Simulation summary

Q: What does DFT-r2SCAN give for Rb3VTi7O17 (Cm)?
A: The magnetization M is 0.07 μ_B/atom.

Task: estimate the DFT-r2SCAN result for ω-Ta (P6/mmm).
Answer: atomic volume 18.5 A^3/atom
As measured, Ta (P-421m) has a volume of 18.44 Å³/atom (295 K, diffraction).

Q: What does PET-OMat-S (machine-learned potential) give for ZnGeSi2P4 (I-4) (remark: without LO-TO splitting)?
A: The highest phonon wavenumber at q = 0 (without LO–TO splitting) is 457 1/cm.

Q: What does DFT-PBE give for FePtPd (P3m1) (cell parameters taken from FePtNi)?
A: The magnetization M is 1.19 μ_B/atom.

Q: What does AM05 give for Hf4Zr2CS5 (Cm)?
A: The D(E) averaged from about 0.4 eV below to about 0.4 eV above E_F is 0.405 states/eV per atom.

Task: estimate the MACE-MPA-0 (machine-learned potential) result for Cu3Co (Imm2).
Answer: formation energy per atom 0.13 eV/atom

Task: estimate the DFT-PBE result for Na4B2O5 (C2/c) ((100)-plane biaxial strain: +1%).
Answer: atomic volume 12.0 A^3/atom
As measured, unstrained Na4B2O5 (C2/c) has a volume of 11.42 Å³/atom (diffraction).

Q: What does LAK give for Ta2Co (I4/mcm) (remark: doubtful: it includes the strain energy of another functional's geometry)?
A: The formation energy per atom is -0.05 eV/atom.

Q: What does DFT-PBEsol give for YTaO4 (P21)?
A: The electron effective mass m* is 1.38 m_e.

Task: estimate the DFT-PBEsol result for LiAlHf2O6 (Pmm2).
Answer: formation energy per atom -2.96 eV/atom

Task: estimate the rev-vdW-DF2 result for CrVS4 (P-6m2) ((0001)-plane biaxial strain: -1.5%).
Answer: magnetization M 0.06 μ_B/atom

Q: What does DFT-PBEsol give for a nanosheet of HfSnS3Se (remark: doubtful)?
A: The workfunction is 6.31 eV.

Q: What does DFT (LDA) give for Co (Fm-3m)?
A: The magnetization M is 1.52 μ_B/atom.
In the lab, it shows a saturation moment per atom of 1.7 μB (fcc, approximate value).

Task: estimate the DFT-PBEsol result for InGa3Al2N6 (Cm) ((001)-plane biaxial strain: +1%).
Answer: atomic volume 11.8 A^3/atom

Task: estimate the r²SCAN+D3(BJ)-ATM result for LiGePO5 (Pnma).
Answer: electron effective mass m* 0.49 m_e

Task: estimate the DFT-HSE06 result for CaScBiTe2Se2 (P2/m) (on the lattice of CaYScTe2Se2).
Answer: calculated band-gap energy 1.21 eV